DFT results

monoclinic Ga3 Li3 O8 V1 (space group No. 12) by r2SCAN meta-GGA -> net moment 0.1 μB per atom
rhombohedral Bi1 Fe2 O6 Ti1 (space group No. 146), at a pressure of 6 GPa by DFT (PBEsol) (remark: not the ground state) -> net moment 0.9 μB per atom
orthorhombic Se (space group No. 55) by DFT-LDA -> bulk modulus 64 GPa [lab value: Se (phase not stated): bulk modulus 9.1 GPa (298 K, isothermal)]
AlB2-type TiB2 (space group P6/mmm), -1% biaxial strain in the (11-20) plane by DFT (PBEsol) -> lowest optical phonon at the zone centre (negative if imaginary) 531.9 cm⁻¹
orthorhombic Au3 Ga2 Zn3 (space group No. 38), lattice parameters set to Cd3Zn3Ga2 values by DFT-LDA (remark: doubtful) -> density of states within about 0.2 eV of the Fermi level 0.265 states/eV per atom
orthorhombic Ir2 Nb1 O8 Ru1 (space group No. 35) by SevenNet-l3i5 (machine-learned potential) -> bulk modulus 226 GPa
monoclinic Mo2 Ni1 Si4 Ti1 (space group No. 6) by LDA (VWN) -> density of states within about 0.2 eV of the Fermi level 0.501 states/eV per atom
trigonal Hf1 Se8 Zr3 (space group No. 164), biaxial ε∥ = -0.8%, (0001) plane by PET-OMat-S+D3(BJ) (machine-learned potential) -> volume 24 Å³ per atom
Hf1 Se3 Te1 Zr1, 2D sheet, biaxially strained in plane by +1% by RPBE (remark: doubtful) -> work function 4.8 eV
orthorhombic Ca1 F6 Sr2 (space group No. 71) by r2SCAN meta-GGA -> mean electronic relative permittivity 2.183
cubic C1 Ga1 Mg3 (space group No. 221) by RPBE -> energy of formation 0.1 eV per atom
tetragonal Hf4 N5 Nb1 (space group No. 139) by PET-OMat-S (machine-learned potential) -> bulk modulus 261 GPa
NbN (space group I41md) by r2SCAN meta-GGA -> shear modulus (Hill average) 245.2 GPa, Young's modulus (Hill average) 590.2 GPa, elastic constant C11 726.6 GPa, elastic constant C12 151.6 GPa, elastic constant C13 146.5 GPa [lab value: NbN (phase not stated): shear modulus 156 GPa (isotropic average); NbN (ε, hexagonal, P63/mmc): Young's modulus 480 GPa]
wurtzite CdS (space group P63mc) by PBE+D3 -> energy of formation -0.7 eV per atom [lab value: formation enthalpy -34.6 kcal/mol (291 K)]
Ba3CoSb2O9 (space group P63/mmc) by r2SCAN meta-GGA -> net moment 0.2 μB per atom [lab value: saturation moment per atom 0.1287 μB (single crystal, in a saturating field, in the basal plane, 1.3 K, pulsed-field magnetization above the 31.9 T saturation field)]
MnCoNi6 (space group Pmm2), +2% uniaxial strain along [010], other dimensions held by DFT (PBEsol) -> mean distance to the nearest neighbour 2.461 Å, shortest distance from Ni to its first shell of neighbours 2.452 Å, longest distance from Ni to its first shell of neighbours 2.582 Å
orthorhombic C1 Si5 Sn2 (space group No. 35), -1% axial strain in the [100] direction by PET-OMAD-S (machine-learned potential) -> volume 20 Å³ per atom
tetragonal Ca1 O6 Pb1 Zr2 (space group No. 121), lattice parameters set to SrPbZr2O6 values by DFT (PBEsol) (remark: doubtful) -> mean electron mass 0.50 electron masses
ZrSi3C2Ge2 (space group R3m), at 12 GPa by BLYP -> theoretical band gap 0.0 eV
monoclinic Hf2 Mo1 N6 Zr3 (space group No. 8), biaxial ε∥ = -2.25%, (100) plane by PET-OMat-S (machine-learned potential) -> volume 11 Å³ per atom
rhombohedral Ge1 Mg1 O3 (space group No. 155) by HSE06@PBE -> theoretical band gap 4.9 eV [lab value: Ge1 Mg1 O3 (Pbca): optical gap 5.68 eV (polycrystal, 295 K, diffuse reflectance)]
Ta3NbC2N2 (space group P3m1), +1% uniaxial strain along [0001] by DFT (PBE) -> theoretical band gap 0.0 eV
SbGaNP (space group Pm), +0.75% uniaxial strain along [001] by DFT (PBEsol) -> longest distance from N to its first shell of neighbours 2.310 Å, mean transverse strain -0.214 %
wurtzite GaAs (space group No. 186) by DFT (PBEsol) -> elastic constant C33 155.1 GPa, elastic constant C44 34.58 GPa, Poisson's ratio (Hill average) 0.245, Vickers hardness (empirical estimate) 6.460 GPa, longitudinal speed of sound in a polycrystal 4.892 km/s, transverse speed of sound in a polycrystal 2.841 km/s [lab value: GaAs (F-43m): microindentation hardness 7.21 GPa, longitudinal speed of sound 5.12 km/s, transverse speed of sound 3.35 km/s (300 K); GaAs (sphalerite, F-43m): Poisson's ratio 0.29]